Calculated properties

Formula & Symmetry & Case & Functional & Result & measured \\
\hline
PaNiIn & F-43m, #216 & - & r2SCAN & formation energy -0.31 eV per atom & - \\
GdRh3PdPb & R3m, #160 & - & r2SCAN & largest atomic moment 7.07 μB; magnetisation 0.72 T; size of the spin polarisation at Fermi level 22 %; lead of parallel spins over the best other order 2 meV per magnetic atom & - \\
PdPt2I6 & Pnnm & - & r²SCAN+rVV10 & net magnetic moment 0.00 μB per atom & - \\
AuNbS2 & P63/mmc, #194 & - & r2SCAN & volume 18.8 Å³ per atom & - \\
BeThN2 & I-42d & no spin & PBE & density 9.25 g/cm³; cohesive energy 6.08 eV/atom & BeThN2 (hexagonal): density = 9.464 g/cm³ (X-ray density) \\
LiSc2SbO6 & P21/c, #14 & - & r2SCAN & net magnetic moment 0.00 μB per atom & - \\
La3EuO4Se2 & Pm, #6 & U: 5, valence: 3 & r²SCAN+U, with Eu³⁺ and U = 5 eV & band gap with the 4f electrons by r2SCAN+U 0.36 eV & - \\
NaLi2AlP2 & I-42d, #122 & - & r²SCANh & volume 17.9 Å³ per atom & - \\
Li2LaTa2O7 & I4mm, #107 & - & a learned potential, which relaxed it where DFT didn't & volume, as a learned potential alone relaxes it 13.17 Å³ per atom; formation energy, as a learned potential alone relaxes it -2.871 eV per atom; energy above rivals, as a learned potential alone relaxes it 271 meV per atom & - \\
LaPt3Si2 & P6/mmm, #191 & - & r2SCAN & net magnetic moment 0.00 μB per atom & - \\
Li3Sc3Ni2Sn3 & P3m1, #156 & - & r2SCAN & density 5.59 g/cm³; cohesive energy 3.81 eV/atom & - \\
Ba2AsF & R-3m, #166 & - & HSE06 & calculated band gap 1.67 eV & - \\
BaYCuS3 & Cmcm, #63 & gap: HSE06, wavelength: 589, thickness: 500 & r²SCAN with independent particles and HSE06's gap & electronic permittivity by independent particles 5.77 & - \\
Hf6Pt2O & I4/mmm, #139 & - & r2SCAN & bulk modulus 153 GPa & - \\
La2AlO3N & I4mm, #107 & - & r2SCAN & density 6.71 g/cm³; energy above competing phases 48 meV/atom; cohesive energy 6.59 eV/atom & - \\
MgAl2H8 & Cmmm, #65 & - & r2SCAN & volume 9.4 Å³ per atom & - \\
GaTaO4 & Pnc2, #30 & - & r²SCAN+rVV10 & calculated band gap 4.01 eV & GaTaO4 (P2/c): band gap = 4.61 eV (powder, diffuse reflectance) \\
SrGaGe & P-6m2, #187 & - & r2SCAN & formation energy -0.61 eV per atom & - \\
BaGaGe & P-6m2, #187 & - & r²SCAN+rVV10 & formation energy -0.66 eV per atom & - \\
Pt3PbBi4 & P63/mmc & - & r2SCAN & density 11.93 g/cm³; cohesive energy 3.84 eV/atom; states at Fermi level 0.47 per eV per atom & - \\
ordered In0.5Al0.5Sb & I-42d, #122 & - & HSEsol & volume 31.1 Å³ per atom & - \\
chalcopyrite ZnGeN2 & - & - & HSE06 & calculated band gap 3.02 eV & ZnGeN2 (Pna21): band gap = 3.42 eV (powder) \\
EuTaO4 & I41/a, #88 & - & r2SCAN & volume 12.8 Å³ per atom & - \\
MgMn2Ga2Ge & P4/nmm & - & r²SCAN+rVV10 & largest atomic moment 3.43 μB; magnetisation 0.00 T; size of the spin polarisation at Fermi level 0.0 %; lead of parallel spins over the best other order -34.5 meV per magnetic atom & - \\